We ran rev-vdW-DF2 on SnGe3SSe3 (space group Pm) (under uniaxial strain of +3% in the [001] direction) and found that its volume is 24.3 Å³/atom.

When Na6VWO8 (space group P2) is calculated with PBEsol, the volume is 11.6 Å³/atom.

We ran PET-MAD-S 1.6 (machine-learned potential) on YScAlN3 (space group P3m1) and found that its volume is 11.4 Å³/atom.

We ran PBE on phi-AgIn2 (+3.6% equibiaxial strain in (100)) and found that its volume is 24.5 Å³/atom. As measured, unstrained AgIn2 (I4/mcm) has a volume of 22.17 Å³/atom (diffraction).